Calculated properties

Within r²SCAN, Rh3Bi2Se2 [C2/m] is found to have a unit-cell edge length a of 11.47 angstrom, a unit-cell parameter b of 8.412 angstrom, a unit-cell edge length c of 8.354 angstrom and a conventional unit cell angle β of 132.6 °. When it is measured, a = 11.413, b = 8.368 Å (295 K, synchrotron powder X-ray diffraction, on the paper's own axes).
Cu replacing Nb in 1T-niobium(IV) sulfide (1-in-9 replacement) was studied in r²SCAN+D3(BJ), where its DOS within ~0.4 eV of EF equals 0.403 states/eV per atom.
Pb replacing Se (site 1 of 2) in ε-indium(II) selenide [P-6m2, #187] (6.25% Pb-doped) was studied in r²SCAN+rVV10 (remark: doubtful: the k-mesh, or the interpolation on it, may be too coarse), where its unit-cell edge length c equals 17.20 angstrom, its average of the 3 shortest interatomic distances from the doping site equals 3.033 angstrom and its relative change in volume per atom equals 1.323 %.
Within rev-vdW-DF2, Hf2Ta2Te3SSe4 [Cm] is found to have a cell volume per atom of 24.9 Å³ per atom.
Within PET-OMAD-S (machine-learned potential), Ru replacing Bi (next to 3 S) in trigonal Bi3STe2 [P-3m1, #164] (1-in-18 replacement) (remark: doubtful: it includes the strain energy of another functional's geometry) is found to have a substitutional energy of 0.77 eV.
hexagonal AlCuTi [P-6m2, #187] was studied in HSE06 (remark: doubtful: it includes the strain energy of another functional's geometry), where its enthalpy of formation equals -0.29 eV per atom.
A neutral missing Mg atom in tetragonal BaMgPt2Zn [I-4m2, #119] (supercell of 25 atoms) was studied in r²SCAN, where its DOS within ~0.4 eV of EF equals 0.310 states/eV per atom.
The (100) surface of NiAu4 [I4/m] (9.5 Å film) was studied in r²SCAN, where its work function equals 5.09 eV.
Within OFR2, a neutral Mo-on-W antisite (site 1 of 2) in NbW2MoTe8 [P3m1] (36-atom cell, from the pure elements) (remark: doubtful: it includes the strain energy of another functional's geometry) is found to have a defect formation enthalpy ΔHf of -0.63 eV.
Within HISS, monoclinic AsSb5Y6 [C2/m, #12] is found to have a theoretical energy band gap of 0.00 eV.
The (10-10) surface plane of trigonal KBiS2 (potassium bismuth disulfide) [P-3m1, #164] (slab thickness = 10.5 Å) was studied in r²SCAN, where its theoretical minimum direct energy gap equals 2.118 eV. As measured, bulk KBiS2 (alloy, Fm-3m) has a band gap of 1.23 eV (diffuse reflectance).
the tetragonal AuCuPtTi (100) surface [I-4m2, #119] (slab thickness = 11.7 Å) was studied in r²SCAN, where its work function equals 4.92 eV.
Within r²SCAN, the orthorhombic CSi2Sn (100) surface [Fmm2, #42] (slab thickness = 12.8 Å) is found to have a surface energy σ of 1.03 J m-2.
Within HSE06, the rhombohedral CuPt2Sc4Zn (11-20) surface [R-3m, #166] (slab thickness = 6.9 Å) is found to have a theoretical energy band gap of 0.00 eV.
Neutral In on the Al site in trigonal Al3As6GaIn2 [P31m, #157] (supercell of 36 atoms) was studied in HSE06, where its theoretical largest gap near EF equals 1.540 eV and its theoretical E_LUMO − E_HOMO equals 1.540 eV.
the triclinic BrF3RbSb (010) surface [P-1, #2] (slab thickness = 13.6 Å) was studied in SOGGA, where its theoretical minimum direct energy gap equals 3.819 eV.